Simulation summary

Task: estimate the DFT (r2SCAN) result for Rh3Sn (I4/mmm).
Answer: bulk modulus 225 GPa

Q: What does r²SCAN+rVV10 give for tetragonal zirconium orthogermanate (I4₁/a)?
A: The bulk modulus is 234 GPa.
In experiments on it, the bulk modulus is 238 GPa (high-pressure angle-dispersive powder X-ray diffraction).